| Crystal | Symmetry | System | Functional | Remark | Result | lab value |
|---|---|---|---|---|---|---|
| Ba2Sr6Mg | Immm | - | r²SCAN | - | density of states within about 0.4 eV of the Fermi level 1.194 states/eV per atom; energy of mixing from Ba8Mg and Sr8Mg in the I4/mmm structure 6.566 meV/atom | - |
| GaAl4AsSb4 | Imm2 | - | GGA-PBEsol | - | longitudinal speed of sound in a polycrystal 4.676 km/s; transverse speed of sound in a polycrystal 2.637 km/s; elastic Debye temperature 288.4 K | - |
| In2SnSe(110) slab | I-42d | 9.0 Å film | PET-OMat-S+D3(BJ) (machine-learned potential) | - | surface energy 0.44 J/m2 | - |
| CaAuGa(110) slab | C2/m | 7.8 Å film | HSEsol | doubtful: it includes the strain energy of another functional's geometry | surface energy 1.30 J/m2 | - |
| CaZrO3(11-20) slab | R3c | 5.6 Å film | HSE | - | calculated smallest direct gap 4.888 eV | - |
| Ga2Te5 | I4/m | - | r²SCAN | - | elastic constant C44 16.02 GPa; Poisson's ratio (Hill average) 0.139; longitudinal speed of sound in a polycrystal 2.753 km/s; transverse speed of sound in a polycrystal 1.782 km/s; elastic Debye temperature 182.0 K | - |
| RuB | I4_1md | - | r2SCAN+rVV10 | - | density of states within about 0.2 eV of the Fermi level 0.612 states/eV per atom; mean Fermi velocity 3.257 10⁵ m/s | - |
| IrCoNiAl3 | Amm2 | neutral cobalt vacancy, 24-atom cell | r2SCAN+rVV10 | - | density of states within about 0.4 eV of the Fermi level 0.304 states/eV per atom; spin polarisation near the Fermi level 17.82 %; net spin moment of the cell 2.579 μB; largest spin moment on one atom 1.002 μB | - |
| TaV3Pt12 | Fmm2 | - | r²SCAN | - | formation energy -0.56 eV/atom | - |
| L12 Ni3Sn | Pm-3m | - | rSCAN | - | density of states within about 0.4 eV of the Fermi level 0.789 states/eV per atom | - |
| Sr6Te3S2Se | C2 | - | BEEF-vdW | - | calculated band gap 1.98 eV | - |
| Pd3AuSn6(11-20) slab | R-3m | 6.6 Å film | r²SCAN | doubtful | density of states within about 0.2 eV of the Fermi level 0.473 states/eV per atom | - |
| Re3MoO12 | Pmmm | - | r²SCAN | - | lattice constant a 3.770 Å; lattice constant b 5.335 Å; lattice constant c 10.67 Å | - |
| SnSe(110) slab | I4/mmm | 6.0 Å film | r²SCAN | - | ionization potential 4.29 eV | SnSe (orthorhombic (GeS-type, Pnma)): ionisation energy 4.92 eV ((100) face, XPS secondary cut-off) |
| Mg4Cu5Zn | P4/mmm | - | GGA-PBEsol | without LO-TO splitting | highest zone-center phonon 287 cm-1 | - |
| CaScSe2 | R-3m | (11-20) surface, 5.9 Å film | GGA-PBEsol | - | density of states within about 0.2 eV of the Fermi level 0.572 states/eV per atom | - |
| V3N2(0001) slab | R-3c | 4.7 Å film | HSE | - | density of states within about 0.2 eV of the Fermi level 0.322 states/eV per atom | - |
| ordered FeGe0.5Si0.5 | P4/mmm | - | r²SCAN | - | formation energy 0.05 eV/atom | - |
| YHOSe(010) slab | P2_1/m | 13.8 Å film | GGA-PBEsol | - | surface energy 0.71 J/m2 | - |
| SbSe | C2/m | neutral Sb vacancy, 36-atom cell, Sb-rich | PBEsol+D3 | doubtful: it includes the strain energy of another functional's geometry | formation energy 0.94 eV | - |
| ScVAu4 | P4/mmm | - | GGA-PBEsol | - | lowest optical phonon at the zone centre (negative if imaginary) 67.94 cm⁻¹ | - |
| CsTlBr2 | R-3m | tellurium dopant on a bromine site, 1 in 14 | DFT-LDA | - | net spin moment of the cell 0.997 μB; largest spin moment on one atom 0.315 μB | - |
| BeAg2SiSe4 | I-4 | cobalt dopant on a silver site (site 1 of 2), 1 in 10 | PET-OMat-S+D3(BJ) (machine-learned potential) | - | substitution energy 0.84 eV | - |
| DyVO4(001) slab | I4_1/a | 5.6 Å film | r2SCAN+SOC | - | largest spin moment on one atom 4.784 μB; largest orbital moment on one atom, in size 0.659 μB | - |